Simulation summary

r²SCAN run on ScSbNi2O6 in R3, No. 146 finished: magnetization M = 0.00 μ_B/atom
PBE run on CoAl3 in P-6m2 finished: magnetization M = 0.09 μ_B/atom
optB88-vdW run on Fe2Pt3 intermetallic in R-3m, No. 166 finished: magnetization M = 1.16 μ_B/atom
rev-vdW-DF2 run on FeVN2Br2 in P-6m2, No. 187 finished: magnetization M = 0.75 μ_B/atom
PBE run on alpha-cobalt in P63/mmc, No. 194, ε_biax = +2% in the (0001) plane finished: magnetization M = 1.60 μ_B/atom [measured: unstrained Co (P63/mmc): saturation moment per atom = 1.72 μB (from saturation magnetisation)]
PBE run on La2Ni12As7 in P-6 finished: magnetization M = 0.00 μ_B/atom
PBEsol run on nickel orthosilicate spinel, magnetic ordering: ferromagnetic finished: magnetization M = 0.57 μ_B/atom
BLYP run on hafnium tungsten titanium oxide HfWTi2O8 in Cmmm, No. 65 finished: magnetization M = 0.15 μ_B/atom
LDA run on platinum cobalt silicide PtCo5Si3 in Amm2, No. 38 finished: magnetization M = 0.36 μ_B/atom
LDA run on barium osmium gallium oxide Ba2OsGaO6 in Fm-3m, No. 225 (remark: not the ground state) finished: magnetization M = 0.25 μ_B/atom
PBEsol run on titanium rhenium sulfide TiReS4 in P-6m2, No. 187, at 1.5 gigapascals finished: magnetization M = 0.00 μ_B/atom
PBEsol run on Cr3Te in Fm-3m (remark: doubtful) finished: magnetization M = 0.11 μ_B/atom
r²SCAN run on strontium manganese rhenium oxide Sr2MnReO6 in Fm-3m, No. 225 finished: magnetization M = 0.56 μ_B/atom [measured: Sr2MnReO6 (double perovskite, P21/c): saturation moment per atom = 0.28 μB (4.2 K, at 5 T)]
WC run on Pt3Fe intermetallic in Pm-3m, No. 221, lattice fixed to that of Co3Fe finished: magnetization M = 0.73 μ_B/atom [measured: unstrained Pt3Fe (disordered fcc, Fm-3m): saturation moment per atom = 1 μB (disordered by cold working, low temperature)]
PBEsol run on MnNi2Al intermetallic in Fm-3m, No. 225 finished: magnetization M = 1.02 μ_B/atom
TPSS run on MnPtGa intermetallic in P63/mmc, No. 194, ε_biax = -2.4% in the (0001) plane finished: magnetization M = 1.09 μ_B/atom [measured: unstrained MnPtGa (Ni2In type, P63/mmc): saturation moment per atom = 1.05 μB (powder, magnetometry)]
PBE run on CsCl-type iron monoaluminide finished: magnetization M = 0.36 μ_B/atom
PBEsol run on L10 NiPt in P4/mmm, No. 123 finished: magnetization M = 0.55 μ_B/atom [measured: Ni0.5Pt0.5 (alloy, Fm-3m): saturation moment per atom = 0.22 μB (average moment per atom)]
LDA run on MoVS4 in P-6m2, -3.6% biaxial strain in the (0001) plane finished: magnetization M = 0.00 μ_B/atom
PBEsol run on ordered Ba1.5Sr1.5MnN3 in P-6, No. 174, ε_biax = +4.5% in the (0001) plane finished: magnetization M = 0.15 μ_B/atom
r²SCAN run on Na2Co2Si2O7 in Ama2, No. 40 finished: magnetization M = 0.00 μ_B/atom
PBE run on ScFe5Sn2C2 in I4/mmm (remark: not the ground state) finished: magnetization M = 0.90 μ_B/atom
PBE run on tin iron niobium oxide Sn2FeNbO6 in Amm2, No. 38 finished: magnetization M = 0.50 μ_B/atom
PBEsol run on chromium disulfide (CrS2) in Fd-3m, No. 227, ε_biax = -1.5% in the (001) plane finished: magnetization M = 0.67 μ_B/atom